Calculated properties

r²SCAN+rVV10 gives orthorhombic Li1 S2 Sb1 (Cmc2_1, orthorhombic) a formation energy ΔE_cp relative to the most competing phases of 41 meV per atom.
PBEsol, on the structure from r²SCAN gives Cs2SbF7 (Fm-3m) an optical dielectric constant ε_∞ (PBEsol) of 3.13.
r²SCAN predicts that hexagonal Ag1 Bi2 Na5 (P-6m2, hexagonal) has a volume of 28.6 A^3/atom.
DD-RSH-CAM with spin-orbit coupling gives rhombohedral I2 Sn2 Te1 (R-3m, rhombohedral) a calculated energy band gap of 1.08 eV.
r²SCAN+rVV10 predicts that tetragonal Mg1 Rh1 Ru1 Sb1 (P4/nmm, tetragonal) has a magnetic moment of 0.00 Bohr magnetons per atom.
derived from HSE06 and from r²SCAN's bands fitted to HSE06's (with spin-orbit coupling) gives CuAlI4 (I-4) (temperature: 300, bands: hse06, carriers: holes, doping: 19) a calculated E_gap with SO coupling of 3.57 eV.
r²SCAN gives rhombohedral Ca2 H4 La3 N3 (R-3m, rhombohedral) a calculated density of 4.70 g cm⁻³, a formation energy ΔE_cp relative to the most competing phases of 135 meV per atom, a cohesive energy per atom of 4.27 eV per atom and a D(E_F) of 0.21 per eV per atom.
r²SCAN predicts that rhombohedral Ca1 Mg1 P2 (R-3m, rhombohedral) has a ΔE_f of -0.60 eV per atom.
G0W0@r²SCAN (with r²SCAN's spin-orbit coupling added) predicts that orthorhombic Cs2 Li1 O4 V1 (Cmc2_1, orthorhombic) has a calculated lowest direct G₀W₀ quasiparticle gap including SOC of 6.84 eV and a smallest vertical gap minus band gap by single-shot GW including spin-orbit effects of 0.08 eV.
r²SCAN+rVV10 predicts that orthorhombic Al1 P1 S4 (I222, orthorhombic) has a volume of 24.4 A^3/atom. In the lab, Al1 P1 S4 (P222) shows a volume of 23.99 Å³/atom (diffraction).
r²SCAN+rVV10 predicts that orthorhombic Cu1 La2 Se4 Tl1 (Cmcm, orthorhombic) has a ΔE_f of -1.58 eV per atom.
r²SCAN gives hexagonal Ca1 Si4 Y1 (P6/mmm, hexagonal) a ΔE_f of -0.44 eV per atom.
r²SCAN+D4 predicts that orthorhombic H1 O2 Sb1 (Cmc2_1, orthorhombic) has a volume of 14.6 A^3/atom.
r²SCAN gives rhombohedral C2 Hg1 Mg1 O6 (R-3, rhombohedral) a volume of 10.7 A^3/atom.
r²SCAN, static, by perturbation theory predicts that rhombohedral F6 Hf1 Hg2 (R3m, rhombohedral) has a powder d_eff in the static limit of 7.19 pm/V and a static second-harmonic d coefficient for like polarizations in the most favorable direction of 14.30 pm/V.
GGA-PBE gives rhombohedral Mg2 Se5 Zn3 (R3m, rhombohedral) a Fröhlich polaron coupling constant α_e of conduction-band electrons of 0.42, a large electron polaron binding energy of 13.3 meV, a hole Fröhlich coupling constant α of 1.24, a large hole polaron binding energy of 40.8 meV, a clamped-ion dielectric constant ε_∞ for polaron modeling of 6.18 and an ε_static (polaron model input) of 9.4.